Simulation summary

1. dolomite CaMgC2O6 (space group R-3), at 4 GPa: HSE06@PBE calculated smallest valence-to-conduction band gap at the same k-point 7.763 eV
2. rhombohedral AlBN$_{2}$ (space group R3m), -2% biaxial strain in the (11-20) plane: GGA-PBEsol calculated smallest valence-to-conduction band gap at the same k-point 3.795 eV
3. RbTlO2 (space group R-3m): r²SCAN calculated smallest valence-to-conduction band gap at the same k-point 1.478 eV
4. Rb2PdF6 (space group Fm-3m): HSE06 calculated smallest valence-to-conduction band gap at the same k-point 4.529 eV
5. cubic lithium sulfide, at 3 GPa: HSE06 calculated smallest valence-to-conduction band gap at the same k-point 5.833 eV
6. rhombohedral magnesium germanium nitride (space group R3m), -0.75% biaxial strain in the (0001) plane: PBE0@PBE calculated smallest valence-to-conduction band gap at the same k-point 2.216 eV; vs observed: MgGeN2 (Pna21): band gap = 4.28 eV (film, optical transmittance)
7. B4 magnesium selenide: GW (G₀W₀@PBE) calculated smallest valence-to-conduction band gap at the same k-point 4.080 eV; vs observed: MgSe (zincblende, F-43m): band gap = 4.0 eV
8. trigonal MgZnSe$_{2}$ (space group P3m1), -1% biaxial strain in the (0001) plane: HSE06@PBE calculated smallest valence-to-conduction band gap at the same k-point 2.690 eV
9. trigonal BeCdZnTe$_{3}$ (space group P3m1): HSE06@PBE calculated smallest valence-to-conduction band gap at the same k-point 2.066 eV
10. trigonal BeZnS$_{2}$ (space group P3m1): GW (G₀W₀@PBE) calculated smallest valence-to-conduction band gap at the same k-point 4.608 eV
11. wurtzite beryllium oxide (space group P6$_{3}$mc), at 6 GPa: GW (G₀W₀@PBE) calculated smallest valence-to-conduction band gap at the same k-point 10.70 eV; vs observed: BeO (P63mc) at ambient pressure: band gap = 10.6 eV
12. 2H-tin disulfide (space group P$\bar{3}$m1), +0.75% biaxial strain in the (0001) plane: PBE+D3(BJ) calculated smallest valence-to-conduction band gap at the same k-point 1.480 eV; vs observed: unstrained SnS2 (CdI2 type, P-3m1): smallest direct gap = 2.88 eV (single crystal, forbidden direct transitions, optical absorption)
13. MgCdS2 (space group P-4m2), +3% biaxial strain in the (001) plane, other dimensions held: TPSS calculated smallest valence-to-conduction band gap at the same k-point 2.184 eV
14. trigonal InAlPAs (space group P3m1): r²SCAN+rVV10 calculated smallest valence-to-conduction band gap at the same k-point 1.724 eV
15. cubic perovskite cesium calcium fluoride, at 4 GPa: HSE06 calculated smallest valence-to-conduction band gap at the same k-point 9.691 eV
16. cubic boron phosphide, -1.2% uniaxial strain along [111]: GFN1-xTB (tight binding) calculated smallest valence-to-conduction band gap at the same k-point 3.085 eV; vs observed: BP (F-43m): smallest direct gap = 4.25 eV (film, photo- and electroreflectance)